Computed values

Within HSE06, Ti<sub>4</sub>BN<sub>3</sub> (Pm-3m) is found to have a volume of 9.7 Å³/atom. Within TM, SrAuSi (I-4m2) is found to have a computed band gap of 0.00 eV. KNaCaSn (F-43m) was studied in PBEsol (remark: without LO-TO splitting), where its highest zone-center phonon equals 152 cm-1. ordered Cs<sub>0.5</sub>Rb<sub>1.5</sub>TlInTe<sub>2</sub> (Pm) was studied in PBEsol, where its formation energy equals -0.57 eV/atom. PtPdNi<sub>2</sub>Si<sub>2</sub> (P4mm) (+1.6% uniaxial strain along [001], other dimensions held) was studied in PBEsol, where its density of states within about 0.2 eV of the Fermi level equals 0.173 states/eV per atom, its Drude plasma energy (mean over directions) equals 3.527 eV, its Drude plasma energy (in the basal plane) equals 3.696 eV, its Drude plasma energy (along c) equals 3.163 eV, its resistivity times mean free path, ρλ (mean over directions) equals 26.88 10⁻¹⁶ Ω m² and its resistivity times mean free path, ρλ (in the basal plane) equals 24.43 10⁻¹⁶ Ω m². CoIr<sub>3</sub>Sb<sub>4</sub>Te<sub>4</sub> (R3) (+2.4% biaxial strain in the (0001) plane, other dimensions held) was studied in PBEsol, where its lowest optical phonon at the zone centre (negative if imaginary) equals 86.47 cm⁻¹. Au<sub>4</sub>CuIn (C2/m) was studied in optB86b-vdW, where its density of states within about 0.2 eV of the Fermi level equals 0.303 states/eV per atom. Within GFN1-xTB (tight binding), ordered Si<sub>0.5</sub>Ge<sub>0.25</sub>Sn<sub>0.25</sub> (R3m) (+1.6% biaxial strain in the (0001) plane) is found to have an energy relative to the unstrained cell of 5.104 meV/atom and a mean in-plane stress, positive in tension of 2.067 GPa. Within HSE06+D3, ZnSiS<sub>3</sub> (R-3) is found to have a volume of 17.8 Å³/atom. Within vdW-DF-cx, Ti2InB6 (R-3m) is found to have a density of states within about 0.2 eV of the Fermi level of 0.210 states/eV per atom. Within r2SCAN, FrCs<sub>3</sub>Cl<sub>4</sub> (Cmmm) is found to have a volume of 43.7 Å³/atom. Within HSE06, CuAlS<sub>2</sub> (P6<sub>3</sub>/mmc) (-1.2% uniaxial strain along [11-20]) is found to have a computed band gap of 2.37 eV. In experiments on unstrained CuAlS2 (chalcopyrite, I-42d), the band gap is 3.49 eV. CuAg (P-3m1) was studied in optPBE-vdW, where its elastic constant C33 equals 162.3 GPa, its elastic constant C44 equals 26.04 GPa, its Poisson's ratio (Hill average) equals 0.363, its longitudinal speed of sound in a polycrystal equals 3.915 km/s, its transverse speed of sound in a polycrystal equals 1.817 km/s and its elastic Debye temperature equals 245.1 K. Within HSE06, Ca2Co4B4ON (Cmmm) (+2.4% uniaxial strain along [100]) is found to have a volume of 10.2 Å³/atom. Mg2Er (I41/amd) was studied in PBEsol, where its volume equals 26.0 Å³/atom. As measured, Mg2Er (P63/mmc) has a volume of 25.20 Å³/atom (diffraction). Within rigid-ion Morse (force field), ilmenite-type MgGeO<sub>3</sub> (R-3) (-1% uniaxial strain along [0001]) is found to have an energy relative to the unstrained cell of 0.855 meV/atom and a uniaxial stress, positive in tension of -2.780 GPa. FrK2I2Br (Cm) was studied in PBEsol, where its formation energy equals -1.68 eV/atom. Within PET-OMat-S (machine-learned potential), ZnZr<sub>2</sub>N (R3m) is found to have a volume of 16.5 Å³/atom. Ni<sub>3</sub>AgAu<sub>2</sub>In<sub>6</sub> (R-3) was studied in PET-MAD-S 1.6 (machine-learned potential), where its lowest optical phonon at the zone centre (negative if imaginary) equals 56.83 cm⁻¹. Ir<sub>7</sub>Cd (Fm-3m) was studied in PET-MAD-S 1.6 (machine-learned potential), where its shear modulus (Hill average) equals 146.5 GPa, its Young's modulus (Hill average) equals 371.9 GPa, its elastic constant C11 equals 407.1 GPa, its elastic constant C12 equals 199.8 GPa, its elastic constant C44 equals 184.7 GPa and its Poisson's ratio (Hill average) equals 0.270. Within r2SCAN, Li<sub>2</sub>SrI<sub>4</sub> (C2/m) is found to have a lowest optical phonon at the zone centre (negative if imaginary) of 30.99 cm⁻¹. Within MACE-MPA-0 (machine-learned potential), ordered Cd<sub>0.75</sub>Zn<sub>0.25</sub>S<sub>0.75</sub>Se<sub>0.25</sub> (Pm) is found to have a volume of 25.5 Å³/atom. Within r2SCAN, ordered Sn<sub>0.5</sub>Si<sub>0.5</sub>O<sub>2</sub> (I-4) (remark: without LO-TO splitting) is found to have a highest zone-center phonon of 970 cm-1. Within r2SCAN, CsTl2BiF6 (R3) (remark: without LO-TO splitting) is found to have a highest zone-center phonon of 439 cm-1. Within r2SCAN, IrRhPt10 (I4/mmm) (at 1.5 GPa) is found to have a change in volume of -0.532 %. Sc2Ag3 (I4/mmm) was studied in rev-vdW-DF2, where its density of states within about 0.2 eV of the Fermi level equals 0.695 states/eV per atom. ScZrN<sub>2</sub> (C2/m) was studied in LDA, where its density of states within about 0.4 eV of the Fermi level equals 0.231 states/eV per atom. Within HSE06, PdAu<sub>2</sub>Sn<sub>4</sub> (R-3m) is found to have a density of states within about 0.2 eV of the Fermi level of 0.365 states/eV per atom. Within mBEEF, GeSi5C2 (Amm2) is found to have a volume of 15.0 Å³/atom. TiVCo2Sb2 (P-4m2) was studied in PET-OMat-S (machine-learned potential), where its formation energy equals -0.42 eV/atom. Within PBE0, Mg<sub>2</sub>SO (Cmmm) (+1.8% shear strain between [010] and [100]) is found to have a computed band gap of 4.00 eV. inverse Heusler Fe2CoSi (F-43m) (+0.75% biaxial strain in the (001) plane) was studied in HSE06 (remark: doubtful: the run may have ended in a false, metastable or unconverged electronic or spin state), where its magnetic moment equals 1.63 μB/atom. When unstrained Fe2CoSi (F-43m) is measured, the saturation moment per atom is 1.22 μB (polycrystal, 5 K, SQUID magnetometry at 5 T).